Calculated properties

With DFT-HSE06, we obtain for NP3Se3 (R3) a calculated least direct gap of 2.48 eV. With DFT-HSE06, we obtain for Si3H6S (P1) a calculated least direct gap of 3.23 eV. With DFT-HSE06, we obtain for NaMg(HCO2)3 (P213) a calculated least direct gap of 7.06 eV. With DFT-HSE06, we obtain for Pt3Se6Sn2 (P3m1) a calculated least direct gap of 0.97 eV, a density of 7.90 g/cm³ and an energy above competing phases of 24 meV/atom. Calculations on rock-salt SrS (Fm-3m) with HSE06+D3 yield a calculated least direct gap of 3.89 eV, a density of 3.79 g/cm³ and an energy above competing phases of -386 meV/atom. Measurements on SrS (Fm-3m) find a smallest direct gap of 4.83 eV (NaCl type, single crystal, 2 K, direct gap at X point) and a density of 3.7 g/cm³ (NaCl type). With DFT-HSE06, we obtain for Cl6ScY (R3) a calculated least direct gap of 5.67 eV. Calculations on CALYO (CaYAlO4) (I4mm) with DFT-HSE06 yield a calculated least direct gap of 5.75 eV. Calculations on vanadium dioxyfluoride (VO2F) (Cc) with DFT-HSE06 yield a calculated least direct gap of 3.04 eV. Calculations on Cs2O7P2Sn (P4bm) with DFT-HSE06 yield a calculated least direct gap of 4.81 eV. Calculations on CrO5Ti (P4/n) with DFT-r2SCAN yield a calculated least direct gap of 1.75 eV. Calculations on baddeleyite-type titanium dioxide (P2_1/c) with DFT-HSE06 yield a calculated least direct gap of 3.93 eV. As measured, TiO2 (anatase, I41/amd) has a smallest direct gap of 3.98 eV (experiment quoted from earlier work). With DFT-HSE06, we obtain for Au2I3Li (Fmmm) a calculated least direct gap of 2.59 eV. With DFT-HSE06, we obtain for Br3GeLi (P1) a calculated least direct gap of 3.18 eV. With DFT-HSE06, we obtain for KScTe2 (R-3m) a calculated least direct gap of 2.25 eV. With DFT-HSE06, we obtain for AgMgAuO4 (Imma) a calculated least direct gap of 2.55 eV. With DFT-HSE06, we obtain for Ba2HfTiO6 (Fm-3m) a calculated least direct gap of 3.99 eV.